Calculated properties

Sr₃Ca₃Pt₃AgAu₂ in C2
functional: LDA
remark: doubtful: it includes the strain energy of another functional's geometry
heat of formation: -0.71 eV per atom

Sb₄S₃SeTe₂ in R3m, +5.4% shear strain between [11-20] and [1-100]
functional: HSE06+D3(BJ)
calculated smallest direct gap: 0.404 eV

Cr₃MnGa₂ in P4mm
functional: rSCAN
cell volume per atom: 12.0 Å³/atom

IrAu₃ in I4/mmm
functional: r2SCAN+rVV10
density of states N(E) averaged over approximately E_F ± 0.2 eV: 1.006 states/eV per atom
average band velocity magnitude at E_F: 2.782 10⁵ m/s
Drude ħω_p (rms average over x, y and z): 4.333 eV
free-carrier plasma energy in the ab plane: 4.571 eV
Drude ħω_p (c-axis component): 3.814 eV
direction-averaged ρλ: 11.44 10⁻¹⁶ Ω m²

Nb₂ZnGa₅ in Cmmm, on the lattice of Hf2ZnGa5
functional: HSE06
lowest optical phonon frequency at Γ (imaginary shown as negative): 73.30 1/cm

NaC2O2 in C2/m
functional: PBEsol
theoretical density: 2.044 g cm⁻³
mean nearest-neighbour distance: 1.487 Å
a: 12.41 Å
unit-cell edge length b: 6.238 Å
c-axis lattice parameter: 3.423 Å
β (conventional cell): 104.3 degrees

Hf₂PbSiO₈ in Cmm2
functional: PBEsol
polycrystalline transverse sound velocity: 3.402 km/s
Θ_D (elastic): 500.6 K

ScAu5 in P4/mmm, on the lattice of YAu5
functional: HSE06
calculated bandgap energy: 0.00 eV

AgHg₂BSe₄ in Pmn2₁
functional: PBEsol
remark: doubtful: the gap is so narrow that the bands may be crossed or inverted
calculated bandgap energy: 0.09 eV

ordered PbGe₀.₆Si₀.₄ in R3m, on the lattice of Sn5Ge3Si2
functional: PBEsol
remark: doubtful
density of states N(E) averaged over approximately E_F ± 0.2 eV: 0.439 states/eV per atom

CsRb₂KS₂ in P4̄m2, +1.2% uniaxial strain along [100]
functional: r2SCAN
static dielectric constant κ: 6.3

shirokshinite (KNaMg₂Si₄O₁₀F₂), -3% uniaxial strain along [100]
functional: r2SCAN
calculated bandgap energy: 6.15 eV

KScTe₂ in P6₃/mmc
functional: r2SCAN
calculated smallest direct gap: 1.657 eV

zinc-blende gallium arsenide in F4̄3m, +1.5% shear strain between [110] and [001]
functional: r2SCAN
remark: without LO-TO splitting
maximum zone-center phonon frequency (no LO-TO splitting): 268 1/cm
measured: unstrained GaAs (F-43m): highest zone-centre phonon 269.1 cm⁻¹ (polycrystal, 295 K, micro-Raman)

InSiS₃ in P3̄1m, +1% biaxial strain in the (0001) plane, other dimensions held
functional: rVV10
calculated smallest direct gap: 1.616 eV

TaRu3Ge2 in P4/mmm
functional: PET-OMat-S (machine-learned potential)
cell volume per atom: 14.7 Å³/atom

TaHfSi in Fmmm, on the lattice of TaNbSi
functional: HSE06
calculated bandgap energy: 0.00 eV

ordered Mg₀.₄Zn₀.₆Te in I4̄m2, +1.5% uniaxial strain along [110]
functional: MACE-MPA-0 (machine-learned potential)
cell volume per atom: 31.8 Å³/atom

SnPb₃Se₂Te₂ in R3m
functional: r2SCAN+rVV10
theoretical density: 7.755 g cm⁻³
mean nearest-neighbour distance: 3.111 Å
a: 4.438 Å
c-axis lattice parameter: 43.44 Å
average distance from the Pb site to its first coordination shell: 3.153 Å

MgRh5 in P-62m
functional: PBEsol+DMFT
largest long-lived d-shell local moment in the paramagnetic state: 0.166 Bohr magnetons
maximum short-time (τ = 0) d-shell moment: 1.271 Bohr magnetons
quasi-particle mass in units of the bare band mass: 1.242

Zr₃In in P6₃/mmc, on the lattice of Ti3In
functional: r2SCAN
phonon-induced electrical resistivity parallel to the basal plane at 300 K: 63.31 μΩ-cm
ρ_ph(300 K) along c: 28.92 μΩ-cm
electron-phonon coupling constant λ: 0.373
mean free path of electrons at 300 K: 6.418 nm

CaMgSbI in R-3m
functional: PET-OMat-S+D3(BJ) (machine-learned potential)
lowest optical phonon frequency at Γ (imaginary shown as negative): 36.60 1/cm

MgAu₃B in Pm3̄m
functional: MACE-MPA-0 (machine-learned potential)
cell volume per atom: 16.6 Å³/atom

Pd in Fm-3m, +1.5% biaxial strain in the (111) plane
functional: PBEsol
density of states N(E) averaged over approximately E_F ± 0.2 eV: 2.191 states/eV per atom
average band velocity magnitude at E_F: 2.970 10⁵ m/s
Drude ħω_p (rms average over x, y and z): 7.403 eV
free-carrier plasma energy in the ab plane: 7.203 eV
Drude ħω_p (c-axis component): 7.788 eV
direction-averaged ρλ: 4.052 10⁻¹⁶ Ω m²
measured: unstrained Pd (Fm-3m): plasma energy 6.5 eV (crystalline, Drude fit), plasma energy 5.46 eV (Drude fit by eye to infrared optical constants), plasma energy 5.5 eV